Computed values

Task: estimate the r2SCAN0 result for crednerite CuMnO2.
Answer: theoretical VBM–CBM gap 2.99 eV

Task: estimate the CAM-B3LYP result for Rb2CuVS4 (#70) (using the r2SCAN-rVV10 relaxed structure).
Answer: theoretical VBM–CBM gap 5.14 eV

As measured, AlP (F-43m) has a band gap of 2.45 eV (300 K, indirect).
Task: estimate the mBJ result for zinc blende AlP (structure relaxed at the r²SCAN level).
Answer: theoretical VBM–CBM gap 2.37 eV

Measurements on Ru2Ge3 (P-4c2) find a band gap of 0.34 eV (tetragonal high-temperature phase, high-temperature phase, gap derived from resistivity, resistivity vs temperature).
Q: What does HSE give for high-temperature Ru2Ge3?
A: The theoretical VBM–CBM gap is 0.77 eV.

Measurements on TlBr (Pm-3m) find a band gap of 2.63 eV (single crystal, luminescence excitation spectra).
Q: What does LC-ωPBE give for CsCl-type TlBr (Pm-3m) (on the r2SCAN+rVV10 structure)?
A: The theoretical VBM–CBM gap is 6.65 eV.

In experiments on RuP2 (Pnnm), the optical gap is 0.8 eV (single crystal, 298 K, contains 0.85 wt% Sn from flux, optical absorption edge).
Q: What does QSGW with the vertex give for marcasite-type RuP2 (#58) (structure relaxed at the r²SCAN level)?
A: The theoretical VBM–CBM gap is 0.87 eV.

Experimentally, K2EuSiSe5 (P21/c) has a band gap of 2.0 eV (monoclinic).
Task: estimate the PBEsol with Hubbard-I f levels result for K2EuSiSe5 (#14) (using the r2SCAN-rVV10 relaxed structure) (remark: probably, if the other bands' is wider than in PBEsol).
Answer: theoretical VBM–CBM gap 2.10 eV

Q: What does PBEsol-1/2 give for In4(P2S6)3 (#14) (using the r2SCAN-rVV10 relaxed structure)?
A: The theoretical VBM–CBM gap is 2.47 eV.

In experiments on InF3 (R-3c), the band gap is 8.2 eV.
Q: What does evGW0 give for InF3 (R-3c) (on the r2SCAN structure)?
A: The theoretical VBM–CBM gap is 9.08 eV.

Task: estimate the vdW-DF-cx result for inyoite (CaB3O3(OH)5·4H2O) (remark: it relaxed far from the starting structure).
Answer: theoretical VBM–CBM gap 5.57 eV

Measurements on EuCdGeS4 (Ama2) find a band gap of 2.5 eV.
Q: What does r2SCAN0 give for EuCdGeS4 (Ama2) (on the r2SCAN structure)?
A: The theoretical VBM–CBM gap is 3.13 eV.

Measurements on Pb2VO2(SeO3)2Cl (monoclinic) find a band gap of 2.41 eV.
Q: What does r2SCAN0 give for Pb2VO2(SeO3)2Cl (#4)?
A: The theoretical VBM–CBM gap is 3.53 eV.

Task: estimate the an optimally tuned hybrid with spin-orbit coupling result for BSb (F-43m) (on the r2SCAN structure).
Answer: theoretical VBM–CBM gap 1.14 eV

As measured, CsErZnSe3 (Cmcm) has an optical gap of 2.56 eV (for the face normal to the 10.9 Å axis, at an unstated temperature, by optical absorption, on a single crystal).
Q: What does LC-ωPBE give for CsErZnSe3 (#63) (using the r2SCAN-rVV10 relaxed structure) (remark: 4f levels left out)?
A: The theoretical VBM–CBM gap is 7.68 eV.

Task: estimate the r2SCAN+rVV10 result for Cu3PS4 (Pmn21).
Answer: theoretical VBM–CBM gap 1.38 eV

Task: estimate the an optimally tuned hybrid with spin-orbit coupling result for rhombohedral CsGeCl3 (using the r2SCAN-rVV10 relaxed structure).
Answer: theoretical VBM–CBM gap 3.31 eV

In experiments on CaMoO4 (I41/a), the band gap is 3.79 eV (tetragonal scheelite, powder, UV-vis diffuse reflectance).
Q: What does evGW0 give for scheelite-type CaMoO4 (#88) (structure relaxed at the r²SCAN level)?
A: The theoretical VBM–CBM gap is 6.04 eV.

Task: estimate the evGW0 result for Li2ZnGe (#216) (structure relaxed at the r²SCAN level).
Answer: theoretical VBM–CBM gap 0.44 eV

In experiments on In0.5Al0.5P (zincblende random alloy, F-43m), the smallest direct gap is 2.6 eV (film, low-temperature optical absorption).
Q: What does evGW0 give for ordered In0.5Al0.5P (#122) (structure relaxed at the r²SCAN level)?
A: The theoretical VBM–CBM gap is 2.64 eV.

As measured, Zn3As2 (tetragonal) has a band gap of 0.93 eV (300 K).
Q: What does HSEsol give for Zn3As2 (#137)?
A: The theoretical VBM–CBM gap is 0.53 eV.

Task: estimate the optB86b-vdW result for K3B6O10Cl (#160).
Answer: theoretical VBM–CBM gap 5.40 eV

Task: estimate the HSE result for CaV2O6 (#12) (structure relaxed at the r²SCAN level) (remark: it relaxed far from the starting structure).
Answer: theoretical VBM–CBM gap 4.51 eV

Task: estimate the LAK result for Na3Li(SO4)2·6H2O (#161).
Answer: theoretical VBM–CBM gap 5.68 eV

Q: What does HISS give for monoclinic Cu2SnS3 (structure relaxed at the r²SCAN level)?
A: The theoretical VBM–CBM gap is 1.02 eV.

Task: estimate the r2SCAN0 result for inverse spinel CuFe2O4 (#74).
Answer: theoretical VBM–CBM gap 3.96 eV

Experimentally, V3Ge (Pm-3n) has a band gap of 0 eV (a metal, no gap).
Task: estimate the RPBE result for A15 V3Ge (Pm-3n).
Answer: theoretical VBM–CBM gap 0.00 eV

Measurements on TeO2 (P41212) find an optical gap of 3.5 eV.
Task: estimate the G0W0@HSE06 result for paratellurite (TeO2) (structure relaxed at the r²SCAN level).
Answer: theoretical VBM–CBM gap 4.97 eV

Experiment gives Bi12SiO20 (I23) a band gap of 3.25 eV (single crystal, spectroscopic ellipsometry).
Task: estimate the CAM-B3LYP result for Bi12SiO20 (#197) (structure relaxed at the r²SCAN level).
Answer: theoretical VBM–CBM gap 6.45 eV

Task: estimate the GGA-PBEsol result for wolframite-type FeWO4.
Answer: theoretical VBM–CBM gap 0.00 eV

Experiment gives CaF2 (Fm-3m) a band gap of 12.0 eV.
Task: estimate the HSE result for cubic CaF2.
Answer: theoretical VBM–CBM gap 9.35 eV

Task: estimate the HSE result for matlockite-type BaClF (P4/nmm).
Answer: theoretical VBM–CBM gap 6.84 eV

When Bi4GeTe7 (P-3m1) is measured, the band gap is 0.22 eV (0 K, intrinsic conductivity against temperature).
Task: estimate the optB88-vdW result for Bi4GeTe7 (#164).
Answer: theoretical VBM–CBM gap 0.47 eV